Simulation summary

Experiment gives MgMoO4 (C2/m) an optical gap of 4.97 eV (the energy at which the edge's Urbach tails converge, from 100 to 500 K, by optical absorption, on a single crystal).
Q: What does DFT (LDA) give for wolframite-type MgMoO4?
A: The computed least direct gap is 2.67 eV.

Task: estimate the mTASK result for high-temperature GeS2 (after r2SCAN+rVV10 structural relaxation).
Answer: computed least direct gap 3.67 eV